(010) Mg₂CdO₃ surface (space group Immm), 9.0 Å film by MACE-MPA-0 (machine-learned potential) → surface energy 0.55 J/m²
GaS (space group R-3m) by PET-MAD-S 1.6+D3(BJ) (machine-learned potential) → volume 21.4 Å³ per atom; vs experiment: GaS (P63/mmc): volume = 21.57 Å³/atom (diffraction)
Al6Te3Se2S, sheet by DFT-r2SCAN → mean distance to the nearest neighbour 2.510 Å, height between the outermost atoms 5.023 Å, lattice constant a 6.750 Å, mean distance from Se to its 3 nearest neighbours 2.513 Å, mean distance from S to its 3 nearest neighbours 2.375 Å
Sn3ZnO4, sheet by DFT-PBE (remark: doubtful) → ionization energy 4.92 eV
(110) Sc₂ZnAl surface (space group Fm-3m), 9.4 Å film by DFT (LDA) → work function 4.05 eV
(11-20) SiGe surface (space group P-3m1), 5.9 Å film, hydrogen-capped by DFT (LDA) → electron affinity 3.39 eV
In₃P₂As (space group Cm) by DFT-PBE → formation energy -0.25 eV per atom
Bi₂ScSbSe₂Te₄ (space group Pm) by DFT-HSE06 → calculated smallest direct gap 1.135 eV
BiSbSeTe₂, Sn_Bi in a sheet, 1 in 4 by DFT-r2SCAN (remark: doubtful: the moment doesn't fit the electron count, so bands are partly filled on this k-mesh) → calculated widest gap near the Fermi level 0.417 eV, calculated gap between filled and empty levels 0.000 eV
Sc₂AlN₃ (space group Immm) by DFT-PBEsol → volume 10.3 Å³ per atom
SnGe₅Si₁₀ (space group P1) by GFN1-xTB (tight binding) → shear modulus (Hill average) 39.04 GPa, Young's modulus (Hill average) 100.4 GPa, highest zone-centre vibration of the computed cell 437.8 cm⁻¹, energy of mixing from Sn3Si5 and Ge3Si5 in the Cm structure -33.97 meV/atom, Poisson's ratio (Hill average) 0.286, Vickers hardness (empirical estimate) 5.895 GPa
CdZnSe2 (space group P3m1), (11-20) surface, 8.4 Å film by DFT (LDA) → electron affinity 4.12 eV
CsLaAsCl (space group R3m), S_Cl, 1 in 7 by DFT-PBEsol → lattice constant a 4.422 Å, lattice constant c 24.43 Å, mean distance from the doped site to its 3 nearest neighbours 2.909 Å, change in volume per atom -0.619 %
berlinite (AlPO4) (space group P3121) by DFT-PBEsol → formation energy -2.70 eV per atom; vs experiment: formation enthalpy = -1734 kJ/mol (hexagonal, 298.15 K)
AlGa2As3 (space group Cmc21) by DFT-r2SCAN → volume 22.8 Å³ per atom
BaSr₂ZrTi₂O₉ (space group P-3m1) by DFT-PBEsol (remark: doubtful) → hole mass (harmonic mean over directions) 1.167 m_e
Zr₃NbC₄ (space group R-3m), neutral V_Zr (site 2 of 2), 32-atom cell, from the pure elements by r²SCAN+rVV10 (remark: doubtful: it includes the strain energy of another functional's geometry) → formation energy 9.45 eV
Hf4CN2 (space group I-4m2) by DFT (LDA) → density of states within about 0.4 eV of the Fermi level 0.495 states/eV per atom
TiCoSb (space group R3m), Te_Sb, under -2% of biaxial strain in the (111) plane (on the ordered crystal's own axes), 1 in 8 by mBJ (remark: doubtful: the moment doesn't fit the electron count, so bands are partly filled on this k-mesh) → calculated widest gap near the Fermi level 0.914 eV, calculated gap between filled and empty levels 0.000 eV
(11-20) delafossite AgInO₂ surface (space group R-3m), 6.6 Å film by HSEsol → ionization energy 5.94 eV
PdNiSi₂ (space group Pmn2₁), neutral V_Si (site 2 of 2), 32-atom cell by DFT-PBEsol → mean outward shift of the defect site's first shell of neighbours -0.017 Å, largest shift of a host atom 0.170 Å
MgZnSSe (space group P3m1), Cl_S (next to 4 Zn), 1 in 12 by DFT-PBE → substitution energy 1.12 eV
WMoO₆ (space group Pm) by DFT-PBE (remark: doubtful) → electron effective mass 0.75 electron masses
(0001) A-type La₂O₃ surface, 6.2 Å film by r²SCAN+D3(BJ)-ATM → ionization energy 5.80 eV
B2 RhAl (space group Pm-3m), (110) surface, 12.7 Å film by DFT-PBEsol (remark: doubtful: it includes the strain energy of another functional's geometry) → surface energy 2.09 J/m²
matlockite-type BaFCl by DFT-PBE → lattice constant a 4.443 Å, lattice constant c 7.346 Å, density 4.391 g/cm³, mean distance to the nearest neighbour 2.871 Å, mean distance from F to its 4 nearest neighbours 2.683 Å; vs experiment: a = 4.394 Å (PbFCl type), density = 4.51 g/cm³ (tetragonal, 291 K)
(110) TiCrN₂ surface (space group P4/mmm), 4.2 Å film by DFT-PBE → work function 3.32 eV
Cd2ZnS3 (space group C2) by DFT-r2SCAN → volume 23.3 Å³ per atom
ZrSSe, sheet by HSEsol → ionization energy 6.47 eV
Cs₂TiCl₆ (space group Fm-3m), Br_Cl, 1 in 24 by MACE-MPA-0 (machine-learned potential) → substitution energy 0.43 eV
HgZnSSe (space group R3m), neutral Hg vacancy, 28-atom cell, from the pure elements by PBE+D3(BJ) (remark: doubtful: it includes the strain energy of another functional's geometry) → formation energy 0.91 eV
KNaTa₂O₆ (space group R3) by DFT-PBE → hole mass (harmonic mean over directions) 4.098 m_e, energy of mixing from NaTaO3 and KTaO3 in the R-3 structure 13.68 meV/atom